Computed values

formula & symmetry & system & theory & result & expt. \\
\hline
Pt$_2$CuZn & Pmm2, No. 25 & - & HSE06 & mean density of states in a window of roughly ±0.2 eV centred on E$_F$ 0.280 states/eV per atom; average band velocity magnitude at E$_F$ 9.273 10⁵ m/s & - \\
Y3PdHg2 & P-3m1 & - & OFR2 & mean density of states in a window of roughly ±0.2 eV centred on E$_F$ 0.523 states/eV per atom & - \\
Ga$_2$SeS & R3m, No. 160 & uniaxial [1$\bar{1}$00] strain of +1%, laterally clamped & rVV10 & computed smallest direct gap 0.461 eV & - \\
CGeSi$_3$ & R3m, No. 160 & - & PET-MAD-S 1.6 (machine-learned potential) & atomic volume 16.4 Å³ per atom & - \\
LiAgAl$_2$S$_4$ & I$\bar{4}$, No. 82 & - & MGGAC & harmonic average of the effective mass of holes over crystal directions 1.725 m₀ & - \\
CaHfF$_6$ & C2/m, No. 12 & - & LDA & atomic volume 18.2 Å³ per atom & - \\
CaCu$_2$Si$_2$N & I4/mmm, No. 139 & - & MS2 & mean density of states in a window of roughly ±0.2 eV centred on E$_F$ 0.264 states/eV per atom & - \\
MgCdZnWO$_6$ & R3, No. 146 & - & PBEsol & E$_{form}$ -1.95 eV per atom & - \\
Rb$_2$AsCl$_5$ & I4mm, No. 107 & - & TASK & computed band gap 4.22 eV & - \\
Fr$_3$CsPt$_2$H$_4$ & Amm2, No. 38 & - & HISS & computed smallest direct gap 2.290 eV & - \\
MgIn$_2$GeN$_4$ & I$\bar{4}$, No. 82 & in the MgGa$_2$GeN$_4$ lattice & HSE06 & computed smallest direct gap 2.861 eV & - \\
zinc indium selenide (ZnIn$_2$Se$_4$) & P$\bar{4}$2m, No. 111 & biaxially strained by -2% in the (001) plane & r2SCAN & atomic volume 26.9 Å³ per atom & unstrained ZnIn2Se4 (I-4): volume 26.60 Å³/atom (diffraction) \\